According to DFT (r2SCAN), the (321) surface plane of cubic Y2CdIn [Fm-3m] has a work function of 3.45 eV. At the r2SCAN+rVV10 level, Ti5AgSn3 [P63/mcm] (remark: the magnetic order is undecided) shows a net moment of 0.24 μB/atom. At the DFT (r2SCAN) level, rhombohedral Fe5Ge2 [R-3m] shows a shear modulus of 36 GPa and a Young's modulus of 100 GPa. According to DFT (r2SCAN), the (041) surface plane of orthorhombic Fe2Co5Be [Pbam] has a surface energy of 2.33 J/m2. At the DFT (r2SCAN) level, the (013) surface plane of orthorhombic Co2Si (remark: on (013), next to Co) shows a barrier to splitting adsorbed H2O in r2SCAN of 0.96 eV, a barrier to splitting gaseous H2O in r2SCAN of 0.49 eV, an energy of H2O's fragments side by side in r2SCAN of -0.99 eV and a transition-state energy for splitting H2O in r2SCAN of 0.494 eV. According to PBE0, rhombohedral Sr24Ca7SnO32 [R3m] has a net moment of 0.00 μB/atom. When Zr3O (R-3c) is measured, the volume is 17.83 Å³/atom (diffraction). According to DFT (r2SCAN), hexagonal Zr3O [P6_322] (non-spin-polarized) has a volume of 18.0 Å³/atom. According to DFT (r2SCAN), the (001) surface plane of orthorhombic ScInN2 [Pna2_1] (remark: may be polar) has a surface energy of 1.65 J/m2. According to an optimally tuned hybrid (PBE-based, with a spin-orbit correction), elpasolite Cs2NaYF6 has a computed excess of the least direct gap over the band gap, by the optimally tuned hybrid of 0.00 eV. At the DFT (r2SCAN) level, cubic Y15Au16In [Fm-3m] (non-spin-polarized) shows an energy of formation of -0.90 eV/atom. At the DFT (r2SCAN) level, Ba3Co10O17 [R-3m] shows a density of 6.37 g/cm³, an energy above competing phases of 28 meV/atom, a cohesive energy of 5.04 eV/atom and a states at Fermi level of 0.50 per eV per atom. At the DFT (r2SCAN) level, La2MgSb2 [I4/mmm] shows an energy of formation of -1.17 eV/atom. According to DFT (r2SCAN), the (001) surface plane of orthorhombic HoNiSi2 [Cmcm] (non-spin-polarized) has a surface energy of 1.51 J/m2. At the hybrid DFT (HSE06) level, monoclinic Cu2ZnGeTe2Se2 [C2] shows an energy of formation of -0.39 eV/atom. According to RPBE, the (0001) surface plane of 1T-SiTe2 has an adsorption energy of H by RPBE of 0.75 eV. According to DFT (r2SCAN), orthorhombic Ca7Pt24SnO48 [Cmmm] has a shear modulus of 69 GPa and a Young's modulus of 187 GPa. At the r2SCANh level, monoclinic Pb16Tm7LuSb8O48 [C2] shows an energy of formation of -2.09 eV/atom. At the DFT (r2SCAN) level, orthorhombic ThFe2Al [Pmma] shows a density of 8.47 g/cm³, an energy above competing phases of 0 meV/atom, a cohesive energy of 4.91 eV/atom and a states at Fermi level of 0.58 per eV per atom. As measured, ZnCN2 (I-42d) has a band gap of 4.32 eV (indirect gap). According to DFT (r2SCAN), rhombohedral ZnCN2 [R-3m] has a computed band gap of 2.53 eV. At the DFT (r2SCAN) level, the (001) surface of YFeSi [P4/nmm] shows a work function of 2.83 eV. At the DFT (r2SCAN) level, the (10-10) surface plane of hexagonal EuPd2Al3 [P6/mmm] shows a work function of 3.98 eV. At the DFT (r2SCAN) level, tetragonal Tm5Ir4Si10 [P4/mbm] shows an energy of formation of -0.96 eV/atom. At the a hybrid's calculation of manganese's light (HSE06 ΔSCF on r2SCAN+U's structure, scaled to measurement) level, tetragonal Ca3Al2O6 [I4/mmm] shows an energy of Mn²⁺'s emission of 1.588 eV. According to r2SCAN+rVV10, the (001) surface plane of tetragonal Sc5Bi4Te [I4/m] has a surface energy of 0.62 J/m2.